DFT results

ordered W0.5Mo0.5S2 (P-6m2), +3% (0001) biaxial strain
functional: PBE+D3(BJ)
lowest q = 0 optical phonon frequency ν_opt (minus sign if imaginary): 29.91 1/cm

BiSbPI (P3m1)
functional: DFT (LDA)
N(E) within ~0.4 eV of EF: 0.401 states/eV per atom

HfSnSi2O8 (P2), +2% (010) biaxial strain
functional: DFT (LDA)
computed lowest direct band-gap energy E_dir: 3.065 eV

BaSrZr2O6 (Imm2)
functional: BLYP
heat of formation: -3.64 eV atom⁻¹

Li2TaNbO6 (R-3)
functional: DFT-r2SCAN
mh* (harmonic average over directions): 1.728 m0
isotropic shear modulus μ (Hill approximation): 106.5 GPa
aggregate Young's modulus Y (VRH): 259.7 GPa
elastic modulus C11: 282.6 GPa
elastic modulus C12: 51.90 GPa

HfTi3TaN5 (R3m)
functional: DFT-r2SCAN
remark: doubtful: it includes the strain energy of another functional's geometry
heat of formation: -1.78 eV atom⁻¹

orthorhombic nickel germanide (Pnma), ε_[100] = -0.8%, uniaxial
functional: DFT-PBEsol
mean atomic volume: 13.1 A^3/atom
experiment: unstrained NiGe (Pnma): volume 13.40 Å³/atom (diffraction)

rhombohedral LaAlO3 (R-3c)
functional: DFT (LDA)
lowest q = 0 optical phonon frequency ν_opt (minus sign if imaginary): 28.43 1/cm

CdI2 (cadmium(II) iodide), sheet, isotropic in-plane strain of +2.25%
functional: SCAN
remark: without LO-TO splitting
ω_max(Γ): 135 1/cm

2H-YCuO2 (P63/mmc), at 6 GPa
functional: DFT-PBE
volume change: -4.697 %

ZrSSe (R3m)
functional: PBE+D3(BJ)
lowest q = 0 optical phonon frequency ν_opt (minus sign if imaginary): 99.42 1/cm

wurtzite indium(III) antimonide
functional: DFT-PBEsol
lowest q = 0 optical phonon frequency ν_opt (minus sign if imaginary): 26.86 1/cm

RbPb2PBr2 (P-6m2)
functional: RPBE
heat of formation: -0.88 eV atom⁻¹

ordered Sc0.8In0.2N (C2/m)
functional: r²SCAN+rVV10
computed bandgap energy: 1.09 eV

Mn3Fe3Cd2 (P-6m2)
functional: DFT-PBEsol
net magnetization: 1.00 μ_B/atom

ilmenite-type LiTaO3 (R-3)
functional: PW91
computed lowest direct band-gap energy E_dir: 4.434 eV
experiment: LiTaO3 (R3c): smallest direct gap 4.9 eV (298 K)

MgSn3O4 (P4mm), at a pressure of 4 GPa
functional: PBE+D3(BJ)
mean atomic volume: 15.5 A^3/atom

Ba2MgIrO6 (Fm-3m)
functional: LAK
maximum atom-resolved spin moment: 1.659 μ_B

beta-cuprous bromide (P6_3mc)
functional: PBE+D3(BJ)
computed lowest direct band-gap energy E_dir: 0.523 eV
experiment: CuBr (cubic, F-43m): band gap 2.94 eV (293 K)

Ru5Ni3 (Im-3m)
functional: DFT-PBEsol
net magnetization: 0.08 μ_B/atom

TaWCo3Cu (R3m)
functional: DFT-PBE
remark: doubtful: it includes the strain energy of another functional's geometry
heat of formation: 0.07 eV atom⁻¹

w-boron nitride (P6_3mc)
functional: HSE06@PBE
computed bandgap energy: 6.59 eV
experiment: BN (hexagonal, P63/mmc): band gap 6.4 eV (approximate)

W4BO (I-4m2)
functional: DFT-PBE
ρ_calc: 16.60 g cm⁻³
average nearest-neighbor distance: 2.173 Å
a-axis lattice constant: 4.354 Å
cell length c: 8.041 Å
mean distance d_avg of the 6 nearest atoms from the O site: 2.183 Å

VNbO4 (Pmma), +3% strain along [010], no Poisson relaxation
functional: DFT-PBE
net magnetization: 0.27 μ_B/atom